| Formula | Symmetry | System | Method | Remark | Result | expt. |
|---|---|---|---|---|---|---|
| PbSi9 | I-4, no. 82 | applied [110]–[001] shear of +5.4% | DFT (r2SCAN) | - | energy relative to the unstrained cell 14.33 meV/atom; shear stress 3.937 GPa | - |
| Ga3Al3N5P | P3m1, no. 156 | - | PET-OMat-S (machine-learned potential) | - | volume 12.4 Å³/atom | - |
| ordered Al0.5Ga0.5N | P3m1, no. 156 | - | DFT (PBE) | - | bulk modulus 183 GPa | - |
| ordered GaTe0.75Se0.25 | P3m1, no. 156 | +3% strain along the [0001] axis, no transverse cell relaxation | DFT (r2SCAN) | - | mean electron effective mass 0.17 m_e | - |
| ordered Cd0.5Zn0.5Se | P3m1, no. 156 | - | GLLB-SC | - | computed band gap 1.61 eV | Cd0.5Zn0.5Se (alloy, F-43m): band gap = 2.1 eV (experimental value quoted from Adachi's 2009 compilation) |
| Na4TaO4 | I4/m, no. 87 | - | revPBE | doubtful: it includes the strain energy of another functional's geometry | formation energy -1.73 eV/atom | - |
| ordered Hf0.25Ti0.75Si0.5Ge0.5 | Pm, no. 6 | at a pressure of 3 GPa | DFT (PBE) | - | volume 15.8 Å³/atom | - |
| BaSr2O3 | P-3m1, no. 164 | -1% strain applied along the [0001] axis | SevenNet-l3i5 (machine-learned potential) | - | volume 19.0 Å³/atom | - |